Simulation summary

[DFT-r2SCAN] MgIn2Te4 in Ama2: formation energy from the elements = -0.63 eV atom⁻¹
[DFT-HSE06] trigonal SrGa2Si2 in P-3m1, #164 (remark: doubtful: it includes the strain energy of another functional's geometry): formation energy from the elements = -0.24 eV atom⁻¹
[rev-vdW-DF2] orthorhombic Ba3PbO4 in Amm2, #38: formation energy from the elements = -2.43 eV atom⁻¹
[PET-OMat-S (machine-learned potential)] monoclinic Sr3CaAu2Zn6 in Pm, #6: formation energy from the elements = -0.43 eV atom⁻¹
[SCAN+rVV10] monoclinic WSnS4 in C2/m, #12, 2D form, 1L (remark: doubtful: it includes the strain energy of another functional's geometry): formation energy from the elements = -0.29 eV atom⁻¹
[DFT-HSE06] monoclinic In3Ga5C6 in Pm, #6 (remark: doubtful: it includes the strain energy of another functional's geometry): formation energy from the elements = 0.75 eV atom⁻¹
[DFT-PBEsol] monoclinic NiSi (nickel monosilicide) in C2/m, #12: formation energy from the elements = -0.50 eV atom⁻¹; vs observed: NiSi (Pnma): formation enthalpy = -86.3 kJ/mol
[WC] tetragonal WSiO4 in I4_1md, #109 (remark: doubtful: it includes the strain energy of another functional's geometry): formation energy from the elements = -2.29 eV atom⁻¹
[r2SCAN+D3(BJ)] NaMg2InSe4 in I-42m: formation energy from the elements = -1.21 eV atom⁻¹
[HSE06+D3(BJ)] NbGeTe4 in Cmc21, sheet, 1 layer (remark: doubtful: it includes the strain energy of another functional's geometry): formation energy from the elements = -0.11 eV atom⁻¹
[DFT (LDA)] orthorhombic YBi3O4Se2 in Amm2, #38 (remark: doubtful: it includes the strain energy of another functional's geometry): formation energy from the elements = -1.76 eV atom⁻¹
[DFT-PBEsol] tetragonal Ti2Bi in I4/mmm, #139: formation energy from the elements = -0.20 eV atom⁻¹